[HSE12] ordered CuIn0.5Al0.5Te2 in I-4, #82: B_0 = 50 GPa
[GGA-PBEsol] Ba2ZrSnO6 (barium zirconium tin oxide) in P4/mmm, #123: ΔH_f = -2.85 eV per atom
[SevenNet-l3i5 (machine-learned potential)] MgAl2HfO6 (magnesium aluminum hafnium oxide) in R3, #146: Hill shear modulus = 94.52 GPa, E_Hill = 241.2 GPa, C11 = 345.8 GPa, C12 = 152.7 GPa, C13 = 93.97 GPa, C33 = 267.7 GPa
[r²SCAN+rVV10] Ge6SSeTe4 in P3m1, #156: length of lattice vector a = 4.068 Å, cell parameter along the c axis = 21.18 Å, density = 5.782 g/cm^3, mean nearest-neighbour distance = 2.736 Å, minimum first-shell distance around Te = 2.787 Å, longest Te–neighbour distance in the first coordination sphere = 2.792 Å
[DD-r²SCANH] 2H-WS2 in P63/mmc: calculated VBM–CBM gap = 1.51 eV; vs experimental value: band gap 1.35 eV (layer-type)
[HSE03] SrNi2SiGe in Fmm2, #42: DOS near E_F (about ±0.4 eV) = 0.463 states/eV per atom, energy of mixing ΔE_mix (reference states: SrNi2Si2 and SrNi2Ge2, both in space group I4/mmm) = 0.031 meV per atom
[r²SCAN] Ba2CdH6 (barium cadmium hydride) in P-3m1, #164 (remark: without LO-TO splitting): highest Γ-point phonon frequency = 1204 cm-1
[HSE06+D3(BJ)] MgSnO3 (magnesium tin oxide) in P2_1/m, #11, ε_biax = +3% in the (001) plane, all other strains zero (remark: without LO-TO splitting): highest Γ-point phonon frequency = 755 cm-1
[HSE] CaRu2P2 (calcium ruthenium phosphide) in I4/mmm, #139, at the lattice parameters of CaCo2P2: lowest zone-centre optic mode frequency (negative when imaginary) = 184.3 cm-1
[HSE] A15 V3Au in Pm-3n: DOS near E_F (about ±0.2 eV) = 0.933 states/eV per atom
[r²SCAN] V-W-Sn compound V6WSn in Pm-3, #200: ΔH_f = -0.05 eV per atom
[PET-OMat-S (machine-learned potential)] Co3PtNi2 in P3m1: Hill shear modulus = 101.4 GPa, E_Hill = 258.6 GPa, C11 = 366.8 GPa, C12 = 131.6 GPa, C13 = 94.42 GPa, C33 = 358.0 GPa
[HLE16] ZnSiF6 in R-3, #148: average ε_∞ = 1.856, direction-averaged n(0) = 1.362, n_e − n_o = 0.005
[TASK] ordered In0.5Ga0.5N in R3m, #160, at a pressure of 8 GPa: calculated VBM–CBM gap = 1.17 eV; vs experimental value: In0.5Ga0.5N (alloy, wurtzite, P63mc): band gap 1.75 eV (film, 295 K, optical absorption)
[PET-OMAD-S+D3(BJ) (machine-learned potential)] rhombohedral As2Te3, under biaxial strain of -0.8% in the (0001) plane (remark: without LO-TO splitting): highest Γ-point phonon frequency = 199 cm-1; vs experimental value: unstrained As2Te3 (R-3m): highest zone-centre phonon 198.3 cm⁻¹ (powder, 295 K, Raman scattering)
[revTPSS] ordered In0.4Al0.6P in R3m, #160: calculated smallest valence-to-conduction band gap at the same k-point = 1.897 eV
[r²SCAN] LaAuSn in P63mc, +2% biaxial strain in the (0001) plane, other dimensions held (remark: doubtful: the average over energy may be far from the value at the Fermi level itself, and can even change the other way): DOS near E_F (about ±0.2 eV) = 0.228 states/eV per atom
[HSE] CsRbHCl in R3m, #160: volume per atom = 35.4 Å^3/atom
[RPA@r²SCAN] Ca-Pd-Ga-Sn compound CaPdGa2Sn in I4mm, #107 (remark: doubtful: it includes the strain energy of another functional's geometry): ΔH_f = -0.57 eV per atom
[GGA-PBEsol] Cu2Ga4As2SeS3 in C2: ΔH_f = -0.46 eV per atom
[HSE06+D3] TeS2 in C2, #5, applied [001]–[010] shear of +2.25%: calculated smallest valence-to-conduction band gap at the same k-point = 2.759 eV, E_strain = 0.701 meV per atom, stress in shear = 0.335 GPa
[HSE] InAl2As2Sb in Pm, #6: ΔH_f = -0.40 eV per atom
[DD-r²SCANH] BaZnO2 (barium zinc oxide) in P3_121, #152, -3.6% [0001] uniaxial strain, lateral dimensions fixed: calculated smallest valence-to-conduction band gap at the same k-point = 5.266 eV
[r²SCAN] IrGe (iridium germanide) in P6_3/mmc, #194: DOS near E_F (about ±0.4 eV) = 0.361 states/eV per atom, max. Γ phonon freq. (computed cell) = 226.4 cm-1
[PET-OMAD-S (machine-learned potential)] LaY2AlN (lanthanum yttrium aluminum nitride) in P4/mmm, #123: ΔH_f = -0.85 eV per atom
[HSE] Li2MgThTe4 (lithium magnesium thorium telluride) in P2/m, #10: CBM effective mass = 0.47 mₑ
[LDA] HfRuIrAl in F-43m (remark: without LO-TO splitting): highest Γ-point phonon frequency = 288 cm-1
[r²SCANh] ordered K0.5Rb0.5MgBi in P4mm, #99: calculated VBM–CBM gap = 1.25 eV
[HSE] La-Pb-Ga compound La3Pb2Ga in P-3m1, #164: DOS near E_F (about ±0.2 eV) = 0.768 states/eV per atom
[MACE-MPA-0 (machine-learned potential)] Zr2Zn3Ge in Pmm2 (remark: without LO-TO splitting): highest Γ-point phonon frequency = 271 cm-1
[r²SCAN+D3(BJ)] ZrTeS4 in P2/m, #10: volume per atom = 23.8 Å^3/atom
[HISS] GaAl3N3P in Cm, #8, under biaxial strain of -3% in the (010) plane: calculated VBM–CBM gap = 2.08 eV